Computed values

Task: estimate the r²SCAN result for tetragonal Ag3MgBa2As4 [P-4m2].
Answer: volume 23.7 Å³/atom

Task: estimate the r²SCAN result for Hf5TaRu6 [Immm].
Answer: volume 16.6 Å³/atom

Q: What does r²SCAN give for tetragonal ZnVTi2C [P4/mmm]?
A: The volume is 13.7 Å³/atom.

Task: estimate the r²SCAN result for trigonal Pt4Pd7Rh [P-3m1].
Answer: volume 15.0 Å³/atom

Q: What does r²SCAN give for UCu5Sn [P63/mmc]?
A: The volume is 15.5 Å³/atom.

Task: estimate the r²SCAN result for rhombohedral AlPd2Sr [R-3m].
Answer: volume 22.1 Å³/atom

Task: estimate the r2SCAN+rVV10 result for monoclinic Pb2TlCl5 [P21/c].
Answer: volume 27.1 Å³/atom
Measurements on Pb2TlCl5 (P21/c) find a volume of 27.68 Å³/atom (diffraction).

Q: What does r²SCAN give for tetragonal Co2DySi2 [I4/mmm]?
A: The volume is 14.4 Å³/atom.
In the lab, Co2DySi2 (I4/mmm) shows a volume of 14.71 Å³/atom (diffraction).